First-principles data

BLYP run on olivine-type beryllium aluminium oxide finished: high-frequency dielectric constant = 3.11
DFT (PBE) run on niobium iron antimonide in F-43m, No. 216 finished: G_iso = 80.5 GPa, isotropic Young's modulus = 208 GPa, Poisson coefficient ν in the isotropic approximation = 0.292, C11 = 312 GPa, C12 = 94.2 GPa, C13 = 94.2 GPa
AM05 run on MgNi3C in Pm-3m, No. 221 finished: magnetic moment per atom = 0.00 Bohr magnetons per atom
r2SCAN0 run on beta-Bi2Mo2O9 finished: theoretical VBM–CBM gap = 4.89 eV [experiment: band gap 3.1 eV]
vdW-DF2 run on B1 sodium fluoride finished: mean atomic volume = 12.8 Å³ per atom [experiment: volume 12.49 Å³/atom (341 K, diffraction)]
G0W0 from HSE06 run on CsSbSe2 in P2_1/c, No. 14, geometry: r2SCAN-rVV10 finished: theoretical minimum vertical gap between the valence and conduction bands = 2.77 eV
HSE06+D3 run on Cs2Ba3(P2O7)2 in P2_12_12_1, No. 19 finished: theoretical VBM–CBM gap = 6.77 eV
r2SCAN0 run on Li2Mo2O5(SeO3)2 in Pmn2_1, No. 31, with r2SCAN cell and atomic positions finished: theoretical minimum vertical gap between the valence and conduction bands = 4.72 eV
B3LYP run on K3Nb2AsSe11 in Cc (remark: it relaxed far from the starting structure) finished: lattice parameter a = 15.544 Å, b-axis lattice constant = 13.815 Å, cell parameter along the c axis = 10.395 Å, β = 99.35 °
revTPSS run on TlAsSe2 in P2_1/c, No. 14 finished: mean atomic volume = 27.2 Å³ per atom [experiment: volume 27.29 Å³/atom (293 K, diffraction)]
AM05 run on Heusler Co2MnSn finished: E_form = -0.11 eV per atom [experiment: formation enthalpy -62.41 kJ/mol (powder, 298 K, high-temperature direct synthesis calorimetry)]
optB86b-vdW run on brucite MDH in P-3m1, No. 164 finished: C33 = 65.3 GPa, C44 = 27.3 GPa, C66 = 57.8 GPa [experiment: C33 46.3 GPa (brucite, trigonal, single crystal, 300 K, Brillouin scattering), C44 21.7 GPa (brucite, trigonal, single crystal, 300 K, Brillouin scattering)]
r2SCAN+rVV10 run on C15 NbCo2 finished: μ_spin(Nb) = 0.28 μB, μ_spin(Co) = 1.59 μB
PBE+D3 run on LaFe4Sb12 in Im-3 finished: E_form = -0.29 eV per atom
vdW-DF-cx run on dimanganese silicate olivine finished: E_form = -2.02 eV per atom [experiment: formation enthalpy -1732.7 kJ/mol (olivine, 298.15 K)]
r2SCAN+D4 run on RbBiGeS4 in P2_1/c, No. 14 finished: lattice parameter a = 6.600 Å, b-axis lattice constant = 6.823 Å, cell parameter along the c axis = 17.890 Å, β = 108.18 °
r2SCAN0 run on Ni3Sn4 in C2/m, No. 12 finished: mean atomic volume = 17.2 Å³ per atom [experiment: volume 17.86 Å³/atom (diffraction)]
mTASK run on corrosive sublimate in Pnma, No. 62, geometry: r2SCAN-rVV10 finished: theoretical VBM–CBM gap = 4.40 eV [experiment: band gap 4.4 eV]
DFT (r2SCAN) run on NbSe3 in P21/m finished: E_form = -0.78 eV per atom
B3LYP run on Er in P63/mmc finished: bulk modulus = 43 GPa [experiment: bulk modulus 41.1 GPa (298 K, isothermal)]
DFT (PBEsol) run on Fe3Al in Fm-3m finished: lattice parameter a = 5.661 Å [experiment: a = 5.791 Å]
DFT-LDA run on NaAlGe in P4/nmm, No. 129 finished: lattice parameter a = 4.098 Å, cell parameter along the c axis = 7.217 Å [experiment: a = 4.163, c = 7.415 Å (anti-PbFCl type, tetragonal, XRD)]
r2SCANh run on demicheleite-(Br) (bismuth thiobromide) finished: theoretical VBM–CBM gap = 2.91 eV [experiment: optical gap 1.96 eV (optical absorption)]
DFT (PBEsol) run on beryllium hexaaluminate in P2_1/c, No. 14 finished: E_form = -3.06 eV per atom [experiment: BeAl6O10 (phase not stated): formation enthalpy -1344.9 kcal/mol (298 K)]